Simulation summary

r²SCAN gives Ti$_{3}$TaNb$_{2}$C$_{6}$ (P2/m, monoclinic) a DOS within ~0.4 eV of E$_{F}$ of 0.281 states/eV per atom.

PBE+D3(BJ) gives Ga$_{2}$B$_{4}$N$_{5}$As (P3m1, trigonal) (remark: doubtful: the k-mesh, or the interpolation on it, may be too coarse) a DOS within ~0.4 eV of E$_{F}$ of 0.185 states/eV per atom.

PBE gives RuCoPtSi$_{6}$ (P-3m1, trigonal) (P-3m1 order with 33% unlike pairs) a DOS within ~0.4 eV of E$_{F}$ of 0.343 states/eV per atom.

PBEsol predicts that Li$_{13}$Sn$_{5}$ (P-3m1, trigonal) has a DOS within ~0.4 eV of E$_{F}$ of 0.186 states/eV per atom.

AM05 predicts that Sr$_{3}$P$_{2}$As$_{4}$I$_{4}$ (P3m1, trigonal) has a DOS within ~0.4 eV of E$_{F}$ of 0.559 states/eV per atom.

PBEsol gives Ta$_{5}$HfC$_{3}$Si$_{3}$ (Cm, monoclinic) a DOS within ~0.4 eV of E$_{F}$ of 0.400 states/eV per atom.

PW91 predicts that nickel (Fm-3m, cubic) (spins ferromagnetic) has a DOS within ~0.4 eV of E$_{F}$ of 1.496 states/eV per atom, an electron spin polarization in an energy window around E$_{F}$ of -64.31 % and a maximum site-projected spin moment of 0.644 μB. In the lab, Ni (Fm-3m) shows an ordered moment of 0.62 μB (for Ni, neutron scattering).

revTPSS predicts that ordered Mg$_{0.625}$Hg$_{0.375}$ (P6$_{3}$/mcm, hexagonal) (+1.5% shear strain between [1-100] and [11-20]) (remark: doubtful) has a DOS within ~0.4 eV of E$_{F}$ of 0.312 states/eV per atom.

PBEsol predicts that CoMnV$_{2}$O$_{7}$ (C2, monoclinic) (-3% uniaxial strain along [010]) (remark: doubtful) has a DOS within ~0.4 eV of E$_{F}$ of 0.484 states/eV per atom and an electron spin polarization in an energy window around E$_{F}$ of -44.77 %.

PBEsol gives Cd$_{3}$S$_{2}$Se (P2/m, monoclinic) (-2.4% biaxial strain in the (001) plane) a DOS within ~0.4 eV of E$_{F}$ of 0.112 states/eV per atom, an E(ε) − E(0) of 9.544 meV per atom and a ⟨σ$_{∥}$⟩ (tension positive) of -3.185 GPa.

AM05 predicts that HfNb$_{2}$N$_{3}$ (P4/mmm, tetragonal) (at 6 GPa) has a DOS within ~0.4 eV of E$_{F}$ of 0.425 states/eV per atom.

PW91 predicts that WTi3O8 (P2/m) (remark: doubtful) has a DOS within ~0.4 eV of E$_{F}$ of 0.404 states/eV per atom.

vdW-DF gives Al3B5As8 (Cm) a DOS within ~0.4 eV of E$_{F}$ of 0.070 states/eV per atom.

WC predicts that pentaniobium trisilicide (I4/mcm, tetragonal) (+3% biaxial strain in the (001) plane) has a DOS within ~0.4 eV of E$_{F}$ of 0.462 states/eV per atom.

PBEsol gives In$_{6}$PAs$_{3}$Sb$_{2}$ (P3m1, trigonal) a DOS within ~0.4 eV of E$_{F}$ of 0.483 states/eV per atom.

RPBE predicts that HfCo$_{6}$Ge$_{3}$Si$_{3}$ (P-6m2, hexagonal) has a DOS within ~0.4 eV of E$_{F}$ of 0.674 states/eV per atom.

vdW-DF-cx gives Ta$_{2}$WCo$_{9}$ (R3m, rhombohedral) (+1.5% uniaxial strain along [0001]) a DOS within ~0.4 eV of E$_{F}$ of 1.010 states/eV per atom, an E(ε) − E(0) of 3.740 meV per atom and a uniaxial tensile stress (negative in compression) of 6.838 GPa.

PBEsol gives cobalt ferrite (Fd-3m, cubic) (+1% biaxial strain in the (001) plane) a DOS within ~0.4 eV of E$_{F}$ of 0.813 states/eV per atom, an electron spin polarization in an energy window around E$_{F}$ of -91.67 %, a maximum site-projected spin moment of 2.201 μB, an E(ε) − E(0) of 1.059 meV per atom and a ⟨σ$_{∥}$⟩ (tension positive) of 1.939 GPa.

r2SCAN+rVV10 predicts that Sb$_{2}$AlP$_{3}$ (Cm, monoclinic) has a DOS within ~0.4 eV of E$_{F}$ of 0.281 states/eV per atom.

PBE predicts that Ti$_{5}$HfCN$_{5}$ (Cm, monoclinic) has a DOS within ~0.4 eV of E$_{F}$ of 0.365 states/eV per atom.

PBE predicts that MnFePtNi9 (P4mm) has a DOS within ~0.4 eV of E$_{F}$ of 1.089 states/eV per atom, an electron spin polarization in an energy window around E$_{F}$ of -39.11 % and a maximum site-projected spin moment of 3.161 μB.

PBEsol gives TiMn2 (P63/mmc) (-1.2% biaxial strain in the (0001) plane) a DOS within ~0.4 eV of E$_{F}$ of 1.316 states/eV per atom and a maximum site-projected spin moment of 0.005 μB.

r²SCAN gives Mg$_{4}$Ir$_{10}$CoNiB$_{4}$ (P4/m, tetragonal) (-3.6% biaxial strain in the (001) plane, other dimensions held) a DOS within ~0.4 eV of E$_{F}$ of 0.408 states/eV per atom, an electron spin polarization in an energy window around E$_{F}$ of -15.49 % and a maximum site-projected spin moment of 2.155 μB.

PBEsol predicts that WSiC$_{2}$ (P3m1, trigonal) has a DOS within ~0.4 eV of E$_{F}$ of 0.331 states/eV per atom.